Simulation summary

| formula | symmetry | case | method | remark | result | measured |
|---|---|---|---|---|---|---|
| Nb3Cu2Pb2 | Cmmm | - | r2SCAN | - | atomic volume 20.2 Å3/atom | - |
| neodymium orthotantalate | P21/c | - | r2SCAN | - | stabilization energy due to electron self-trapping 0.25 eV; energy of the self-trapped electron level below the conduction band edge 1.05 eV | - |
| rock-salt HfC | Fm-3m | (100) surface | r2SCAN | on (100), nearest to C and Hf | dissociative chemisorption energy of CH4 with fragments on neighbouring sites at the r²SCAN level 0.77 eV | - |
| Ca4Ag4Bi4Ge4(OH)3Se14Cl | P21/m | - | r²SCAN+rVV10 | - | ρ_calc 5.99 g cm⁻³; decomposition energy ΔE_d (compound minus competing phases) 72 meV atom⁻¹; atomisation energy per atom 3.69 eV atom⁻¹ | - |
| Mo3S4 | R-3 | no spin | r2SCAN | - | ρ_calc 5.11 g cm⁻³; atomisation energy per atom 4.89 eV atom⁻¹; DOS at E_F 0.575 per eV per atom | Mo3S4 (R-3): density 5.2 g/cm³ (X-ray density from lattice parameters) |
| alpha-sodium iridate | - | - | r2SCAN | - | incompressibility 108 GPa | bulk modulus 89.9 GPa (single crystal, high-pressure single-crystal X-ray diffraction) |
| RbNaCdTe2 | Cmc21 | - | r²SCAN+rVV10 | - | atomic volume 34.2 Å3/atom | - |
| Lu15TaW7TcO48 | P1 | - | r2SCAN | - | ρ_calc 9.62 g cm⁻³; decomposition energy ΔE_d (compound minus competing phases) 15 meV atom⁻¹ | - |
| HfOs2Al2 | I4/mmm | - | r2SCAN | - | ρ_calc 13.44 g cm⁻³; decomposition energy ΔE_d (compound minus competing phases) -46 meV atom⁻¹; atomisation energy per atom 6.69 eV atom⁻¹ | - |
| SnSe2 | I-42d | - | r²SCAN+rVV10 | - | ρ_calc 5.03 g cm⁻³; decomposition energy ΔE_d (compound minus competing phases) 67 meV atom⁻¹; atomisation energy per atom 3.33 eV atom⁻¹ | SnSe2 (P-3m1): cohesive energy 3.03 eV per atom (heats of formation); SnSe2 (trigonal, P-3m1): density 6.01 g/cm³ |
| Zr2Ru5Ga2 | Cmcm | (010)-oriented surface | r2SCAN | - | surface formation energy 1.96 J m-2 | - |
| Cs2Mg25Te26 | P-4m2 | - | r²SCAN+rVV10 | - | net magnetization 0.00 μ_B/atom | - |
| PrOs2 | P63/mmc | - | HSE06 | 4f levels left out | calculated band-gap energy 0.00 eV | - |
| Sr4SnSe2S3 | Imm2 | - | r2SCAN | - | formation energy from the elements -2.00 eV atom⁻¹ | - |
| Ni3Sb | P-4m2 | - | r2SCAN | - | ρ_calc 8.53 g cm⁻³; decomposition energy ΔE_d (compound minus competing phases) 121 meV atom⁻¹; atomisation energy per atom 4.13 eV atom⁻¹; DOS at E_F 0.70 per eV per atom | - |
| AcAlN2 | P21/c | (100) surface | r2SCAN | - | surface formation energy 0.74 J m-2 | - |